Calculated properties

Task: estimate the PET-OMAD-S (machine-learned potential) result for Zn3AsBrCl2 (Pm).
Answer: formation energy -0.73 eV/atom

Task: estimate the PET-OMat-S (machine-learned potential) result for SnSi4C (Imm2, No. 44) (at 8 GPa).
Answer: volume 17.4 Å³/atom

Q: What does vdW-DF2 give for Li4Ta3NbO12 (Im-3m, No. 229)?
A: The formation energy is -2.90 eV/atom.

Task: estimate the HISS result for HfTi2N2 (Immm, No. 71) (at 10 GPa).
Answer: density of states within about 0.2 eV of the Fermi level 0.277 states/eV per atom

Task: estimate the DFT (PBEsol) result for Ti3In (Pm-3n, No. 223).
Answer: density of states within about 0.2 eV of the Fermi level 1.286 states/eV per atom

Q: What does DFT-LDA give for Hg7S4Te3 (R3m) (remark: doubtful: it includes the strain energy of another functional's geometry)?
A: The formation energy is -0.17 eV/atom.

Q: What does DFT (PBEsol) give for CaRhCoP2 (I-4m2, No. 119) (+1.5% shear strain between [110] and [001])?
A: The density of states within about 0.2 eV of the Fermi level is 0.625 states/eV per atom, the spin polarisation near the Fermi level is 13.10 %, the largest spin moment on one atom is 0.450 μB, the energy relative to the unstrained cell is 0.915 meV/atom and the shear stress is 1.354 GPa.

Task: estimate the MACE-MPA-0 (machine-learned potential) result for Cd2PCl2 (C2/m, No. 12) (remark: doubtful: it relaxed to a cell whose proportions differ from the given one's by over 8%).
Answer: volume 26.1 Å³/atom
Measurements on Cd2PCl2 (P21/c) find a volume of 23.90 Å³/atom (diffraction).